{"compound": "GaAlIn2N3As", "space_group": "Cm", "method": "PET-OMat-S (machine-learned potential)", "remark": "without LO-TO splitting", "highest optical phonon frequency at Γ [cm-1]": 625}
{"compound": "trigonal tellurium", "space_group": "P3_121", "system": "-2% isotropic strain within the (0001) plane", "method": "PBEsol+D3(BJ)", "volume per atom [Å3/atom]": 30, "experiment": "unstrained Te (P3121): volume = 34.00 Å³/atom (diffraction)"}
{"compound": "TaO2F (tantalum dioxyfluoride)", "space_group": "P4_2/mmc", "system": "-3% isotropic strain within the (001) plane", "method": "HSE06@PBE", "calculated electronic band gap [eV]": 4.0, "experiment": "unstrained TaO2F (Pm-3m): optical gap = 4.1 eV (powder, diffuse reflectance)"}
{"compound": "CdCl2-type cadmium bromide", "method": "LDA", "calculated electronic band gap [eV]": 2.8, "experiment": "band gap = 4.47 eV"}
{"compound": "Zr2YNaO6", "space_group": "P4/mmm", "system": "P = 4 GPa", "method": "HSE06@PBE", "calculated Eg (direct) [eV]": 4.802}
{"compound": "TiNb3N4", "space_group": "P-6m2", "method": "PET-OMat-S (machine-learned potential)", "E_form [eV atom⁻¹]": -1.2}
{"compound": "Zn2MgSSe2", "space_group": "P-3m1", "method": "LDA", "E_form [eV atom⁻¹]": -0.7}
{"compound": "In3GaNSb3", "space_group": "Pmm2", "method": "SCAN", "remark": "doubtful: it includes the strain energy of another functional's geometry", "E_form [eV atom⁻¹]": 0.1}
{"compound": "MnCuO2", "space_group": "P-1", "system": "+4.5% isotropic strain within the (001) plane", "method": "GGA-PBEsol", "magnetic moment per atom [μB/atom]": 0.0}
{"compound": "CoPdSe2", "space_group": "R-3m", "method": "GGA-PBEsol", "density of states within about 0.2 eV of the Fermi energy [states/eV per atom]": 0.899, "mean Fermi velocity ⟨vF⟩ [10⁵ m/s]": 2.422}
{"compound": "GeSiO4", "space_group": "P-6m2", "method": "MACE-MPA-0 (machine-learned potential)", "E_form [eV atom⁻¹]": -2.3}
{"compound": "NiPtIr2Si4", "space_group": "Pm", "method": "GGA-PBEsol", "E_form [eV atom⁻¹]": -0.7}
{"compound": "AlIn2As3", "space_group": "P3m1", "method": "PBE0", "calculated electronic band gap [eV]": 1.4}
{"compound": "Al3Ga3NP5", "space_group": "Cm", "system": "uniaxial strain ∥ [010]: +2%", "method": "GGA-PBE", "energy difference ΔE with respect to the unstrained lattice [meV atom⁻¹]": 2.940, "uniaxial tensile stress (negative in compression) [GPa]": 2.480}
{"compound": "Sn3SiC2", "space_group": "P3m1", "system": "at 4 GPa", "method": "rVV10", "ΔV/V0 [%]": -6.463}
{"compound": "C14 Zn2Ti", "space_group": "P6_3/mmc", "method": "PET-OMat-S (machine-learned potential)", "volume per atom [Å3/atom]": 15, "experiment": "volume = 15.19 Å³/atom (diffraction)"}
{"compound": "Sn2WS6", "system": "2D sheet", "method": "GGA-PBE", "E_form [eV atom⁻¹]": -0.2}
{"compound": "GaIn2P3", "space_group": "P3m1", "method": "GGA-PBEsol", "volume per atom [Å3/atom]": 24}
{"compound": "Al3YC3", "space_group": "P6_3/mmc", "method": "optB88-vdW", "remark": "doubtful: it includes the strain energy of another functional's geometry", "E_form [eV atom⁻¹]": -0.5}
{"compound": "ZrTiBa2O6", "space_group": "P4/mmm", "method": "SevenNet-0 (machine-learned potential)", "E_form [eV atom⁻¹]": -3.2}
{"compound": "Al3Ta3C5", "space_group": "P6_3/mmc", "method": "SevenNet-l3i5 (machine-learned potential)", "volume per atom [Å3/atom]": 11}
{"compound": "In4PAs3", "space_group": "Amm2", "method": "PET-MAD-S 1.6 (machine-learned potential)", "E_form [eV atom⁻¹]": -0.4}
{"compound": "SiGe", "space_group": "P6_3/mmc", "method": "SevenNet-l3i5 (machine-learned potential)", "bulk modulus K [GPa]": 88}
{"compound": "CSi3O8", "space_group": "Fmm2", "method": "GGA-PBE", "calculated electronic band gap [eV]": 5.5}